DFT results

r²SCAN predicts that the (010) surface of TaNbAsP in Imm2 (3.4 Å film) (remark: doubtful: so small a gap may close between the k-points) has a calculated E$_{g}$ of 0.07 eV. r²SCAN predicts that a (110)-oriented W surface in Im$\bar{3}$m (8.9 Å film) has a calculated E$_{g}$ of 0.00 eV. Measurements on bulk W (Im-3m) find a band gap of 0 eV (a metal, no gap). HSE06@PBE gives 4H-SnS2 in P63mc a calculated E$_{g}$ of 1.91 eV. Experimentally, it has a band gap of 2.22 eV (4-layer polytype, optical absorption). PBE0@PBE predicts that a (010)-oriented ordered Ge$_{0.5}$Si$_{0.5}$O$_{2}$ surface in Cmmm (6.1 Å film) has a calculated E$_{g}$ of 5.15 eV. PBE0 predicts that the (110) surface of Si2N2O in Cmc21 (9.4 Å film) has a calculated E$_{g}$ of 5.88 eV. r2SCAN+rVV10 gives PdNiSi2 in Pmn21 a calculated E$_{g}$ of 0.00 eV. PBE+D2 predicts that a freestanding sheet of Nb$_{2}$O$_{5}$ in P2$_{1}$/m (2 layers) has a calculated E$_{g}$ of 2.88 eV. Experiment gives bulk Nb2O5 (phase not stated) a band gap of 3.49 eV. HSEsol gives rocksalt LiBr a calculated E$_{g}$ of 5.98 eV. Experiment gives it a band gap of 7.9 eV. HSE06 gives a freestanding sheet of ordered Bi$_{2}$Te$_{1.5}$S$_{1.5}$ a calculated E$_{g}$ of 1.00 eV. HSE06@PBE gives In$_{3}$GaSe$_{3}$S in Cm a calculated E$_{g}$ of 1.18 eV. PBEsol predicts that a (110)-oriented beta-LiAl surface (6.7 Å film) has a calculated E$_{g}$ of 0.00 eV. In experiments on bulk LiAl (NaTl type, Fd-3m), the band gap is 0 eV (metallic, no gap). LDA gives a (11$\bar{2}$0)-oriented BaSrGa$_{3}$Al surface in P3m1 (6.6 Å film) a calculated E$_{g}$ of 0.00 eV.